First-principles data

Crystal & Symmetry & Case & Functional & Remark & Result & lab value \\
\hline
CdMg$_{3}$S$_{4}$ & P$\bar{4}$3m & - & PBE0@PBE & - & calculated E$_{g}$^dir 4.455 eV & - \\
SnPbO$_{2}$S & P4/mmm & - & PBEsol & doubtful & DOS within ~0.2 eV of E$_{F}$ 0.060 states/eV per atom & - \\
Si-XII & - & - & GFN1-xTB (tight binding) & - & mean atomic volume 19.9 Å^3/atom & Si (Fd-3m): volume = 20.02 Å³/atom (diffraction) \\
Co$_{7}$Mn & Cmm2 & +2% uniaxial strain along [100] & PBE & - & longest Mn–neighbour distance in the first coordination sphere 2.551 angstrom; mean transverse strain ε$_{trans}$ -0.709 % & - \\